monoclinic Sr2ZnO2Cl2 (C2/m, #12) by DD-r2SCANH -> calculated bandgap 6.8 eV; vs measured: Sr2ZnO2Cl2 (I4/mmm): band gap = 3.66 eV (powder, 295 K, diffuse reflectance)
SrMoWS6 (C2/m) by PBEsol -> calculated bandgap 0.4 eV
Al3GaBP5 (Cm), -1% uniaxial strain along [001] by HSE06 -> calculated bandgap 1.7 eV
rhombohedral Rh4Ru (R-3m, #166) by HSE06 -> calculated bandgap 0.0 eV